Computed values

Pd3Fe [Pm-3m], on the lattice of Co3Fe / SCAN / density of states within about 0.2 eV of the Fermi level: 0.582 states/eV per atom / mean Fermi velocity: 4.518 10⁵ m/s / spin polarisation near the Fermi level: -49.23 % / largest spin moment on one atom: 3.229 μB [experimental value: unstrained Pd3Fe (AuCu3 type, Pm-3m): ordered moment = 2.73 μB (for Fe, literature value, atomic order possibly incomplete)]
orthorhombic-I ZrO2 [Pbca] / SevenNet-0 (machine-learned potential) / energy relative to the fluorite structure: -57.07 meV/atom
Zn2InAl3O8 [R-3m], +3.6% shear strain between [1-100] and [0001] / MACE-MPA-0 (machine-learned potential) / energy relative to the unstrained cell: 3.139 meV/atom / shear stress: 2.628 GPa
HfTi4Nb2N7 [R3m], lattice parameters set to HfTi4V2N7 values / DFT (r2SCAN) / density of states within about 0.4 eV of the Fermi level: 0.364 states/eV per atom
Ni3Fe [R-3m], at p = 12 GPa / DFT (r2SCAN) / density of states within about 0.2 eV of the Fermi level: 0.877 states/eV per atom / mean Fermi velocity: 3.591 10⁵ m/s / spin polarisation near the Fermi level: -69.12 % / largest spin moment on one atom: 2.713 μB [experimental value: Ni3Fe (phase not stated) at ambient pressure: ordered moment = 2.97 μB (for Fe, ordered alloy, order about 0.9 assumed, neutron diffraction)]
Ba2BiNbO6 [P4/mmm], at 6 GPa / DFT-PBEsol / lattice constant a: 4.221 Å / lattice constant c: 8.416 Å / density: 7.446 g/cm³ / mean distance to the nearest neighbour: 2.220 Å / shortest distance from Ba to its first shell of neighbours: 2.966 Å / longest distance from Ba to its first shell of neighbours: 2.995 Å
TaTi2SnSe8 [P2/m], at 4 GPa / r2SCAN+D3(BJ) / lattice constant a: 6.345 Å / lattice constant b: 3.534 Å / lattice constant c: 11.51 Å / density: 6.612 g/cm³ / mean distance to the nearest neighbour: 2.560 Å / shortest distance from Ta to its first shell of neighbours: 2.555 Å
CaHfPd4P4 [C2/m], under uniaxial strain of +2% in the [010] direction / DFT (r2SCAN) / density of states within about 0.2 eV of the Fermi level: 0.301 states/eV per atom
LaMnSi2 [Cmcm], (100) biaxial strain, ε = -2% / PET-OMat-S (machine-learned potential) / energy relative to the unstrained cell: 8.787 meV/atom / mean in-plane stress, positive in tension: -3.981 GPa
B2 RuAl [Pm-3m] / DFT-PBEsol (remark: without LO-TO splitting) / highest zone-center phonon: 321 cm-1
gamma-Li3PO4, (001) biaxial strain, ε = -2% / HSE06@PBE / computed band gap: 7.9 eV [experimental value: unstrained Li3PO4 (Pnma): optical gap = 8.37 eV (single crystal, 78 K, optical absorption edge at K = 100 cm-1)]
HfSnSi2O8 [Pm], (001) biaxial strain, ε = +3% / CHGNet 0.3.0+D3(BJ) (machine-learned potential) / energy relative to the unstrained cell: 15.30 meV/atom / mean in-plane stress, positive in tension: 8.294 GPa
InPN2 [P3m1] / DFT-PBEsol / formation energy: 0.2 eV/atom
Li2CdPb [Fm-3m], on the lattice of Li2MgPb / MACE-MPA-0 (machine-learned potential) / lowest optical phonon at the zone centre (negative if imaginary): 64.64 cm⁻¹
TiN, applied [110]–[001] shear of +1.8% / WC / density of states within about 0.2 eV of the Fermi level: 0.405 states/eV per atom / mean Fermi velocity: 7.249 10⁵ m/s / energy relative to the unstrained cell: 1.512 meV/atom / shear stress: 2.930 GPa
NaFe2O3 [P-3m1] / DFT-PBEsol (remark: not the ground state) / computed band gap: 0.0 eV